Calculated properties

With PBEsol, we obtain for YHfPt6 (No. 123) a lowest optical phonon frequency at Γ (imaginary shown as negative) of 92.24 cm^-1. With r2SCAN, we obtain for AgBGeSe4 (No. 82) a theoretical band-gap energy of 1.64 eV. With r2SCAN, we obtain for LaAgZn2 (Fm-3m) an incompressibility of 68 GPa. With HSE06, we obtain for Ti3Fe2Pt (P4/mmm) an electronic DOS in a window of about ±0.2 eV centered on the Fermi energy of 0.338 states/eV per atom. With r2SCAN, we obtain for SnSbSe2 (No. 11) (-0.5% (001) biaxial strain) an electronic DOS in a window of about ±0.2 eV centered on the Fermi energy of 0.182 states/eV per atom, a strain energy Es of 0.276 meV/atom and an avg. in-plane stress (+ = tension) of -0.286 GPa. Calculations on stannite-type CuMn2InSe4 (I-42m) (+1% uniaxial strain along [110]) with HSE06 yield a magnetic moment per atom of 0.00 μ_B/atom. Calculations on cesium tetrabromomanganate(II) (No. 139) with HSE06 (remark: not the ground state) yield a volume per atom of 38.0 Å³ per atom. Experimentally, Cs2MnBr4 (Pnma) has a volume of 38.27 Å³/atom (diffraction). With r2SCAN, we obtain for Sb4Ta2O11 (P-1) a cell parameter a of 6.665 Å, a b-axis lattice constant of 7.555 Å, a cell parameter along the c axis of 10.09 Å, a density of 6.819 g/cm^3, a nearest-neighbor distance averaged over all atoms of 1.980 Å and a minimum first-shell coordination distance d_min of Sb of 1.984 Å. With TPSS, we obtain for dizirconium silicide (No. 140) (under uniaxial strain of +2.4% in the [110] direction) an electronic DOS in a window of about ±0.2 eV centered on the Fermi energy of 0.507 states/eV per atom. With HSE06+D3(BJ), we obtain for ordered Hf0.5Ti0.5TaSeTe3 (No. 1) (remark: doubtful: it includes the strain energy of another functional's geometry) a formation energy of -0.72 eV/atom. With HSE06, we obtain for V2RhNi (P4/mmm) an electronic DOS in a window of about ±0.2 eV centered on the Fermi energy of 0.711 states/eV per atom and a mean magnitude of the group velocity on the Fermi surface of 4.859 10⁵ m/s. Calculations on Sr2NiO3F (No. 129) with PBEsol yield a polycrystalline shear wave velocity of 3.129 km/s and a θD from elastic constants of 441.9 K.